PBE+SOC run on zinc-blende AlSb, +3% biaxial strain in the (001) plane finished: mean atomic volume = 31.2 Å³ per atom; vs measured: unstrained AlSb (F-43m): volume 28.86 Å³/atom (diffraction)
DFT (PBE) run on rock-salt AgCl [Fm-3m] finished: mean atomic volume = 21.8 Å³ per atom; vs measured: volume 21.33 Å³/atom (diffraction)
GFN1-xTB (tight binding) run on tetragonal ordered Ge0.75Si0.25 [P-4m2], -1.5% biaxial strain in the (001) plane finished: mean atomic volume = 23.4 Å³ per atom
DFT (PBEsol) run on tetragonal W2Mo [I4/mmm] finished: mean atomic volume = 15.6 Å³ per atom
DFT (PBEsol) run on body-centered cubic Li, at 2 GPa finished: mean atomic volume = 17.8 Å³ per atom; vs measured: Li (Im-3m) at ambient pressure: volume 21.61 Å³/atom (293 K, diffraction)
PET-OMAD-S (machine-learned potential) run on rutile IrO2, at 3 GPa finished: mean atomic volume = 10.4 Å³ per atom; vs measured: IrO2 (P42/mnm) at ambient pressure: volume 10.68 Å³/atom (diffraction)
DFT (PBEsol) run on hexagonal RhAl [P6_3/mmc] finished: mean atomic volume = 13.8 Å³ per atom
LDA+U run on rhombohedral MgGeO2 [R-3m] finished: mean atomic volume = 10.9 Å³ per atom